According to HSE06, tetragonal CdPd2Y3 [#123] has a calculated band gap E_g of 0.00 eV.

According to EAM (force field), rhombohedral Ag6Pd [#166] has a lowest Γ-point phonon frequency excluding acoustic modes (imaginary reported as negative) of 67.47 1/cm.

At the r²SCAN level, trigonal F6GaInPb [#149] (remark: doubtful: two programs disagree under PBEsol) shows a refractive index at a wavelength of 193 nm of 1.380.

According to HSE06, trigonal BaMg2O8P2 [#147] (-3% biaxial strain in the (0001) plane) has a lattice parameter a of 5.173 Å, a c-axis length of 8.333 Å, a D_calc of 3.232 g/cm3, a mean nearest-neighbour (NN) spacing of 1.672 Å, a shortest O nearest-neighbour distance of 1.506 Å and a longest O bond length in the first coordination shell of 1.535 Å.

At the r²SCAN level, orthorhombic Co5Ni7 [#65] shows a lattice parameter a of 4.907 Å, a lattice parameter b of 14.74 Å, a c-axis length of 3.512 Å, a D_calc of 9.224 g/cm3 and a mean nearest-neighbour (NN) spacing of 2.444 Å.

At the LDA level, hexagonal CTi [#194] (at 8 GPa) shows a density of states within about 0.2 eV of the Fermi energy of 0.257 states/eV per atom and an average v_F of 4.296 10⁵ m/s.

At the HSE06 level, tetragonal Ga2Se2Te [#109] shows a lattice parameter a of 7.349 Å, a c-axis length of 10.89 Å, a D_calc of 4.801 g/cm3, a mean nearest-neighbour (NN) spacing of 2.456 Å, a shortest Te nearest-neighbour distance of 2.566 Å and a longest Te bond length in the first coordination shell of 2.566 Å. When Ga2Se2Te (I41md) is measured, a = 7.261, c = 10.72 Å (diffraction).

According to HSE06, ramsdellite O2Ti (+2.4% uniaxial strain along [001], other dimensions held) has a calculated band gap E_g of 4.12 eV. As measured, unstrained O2Ti (phase not stated) has a band gap of 3.2 eV.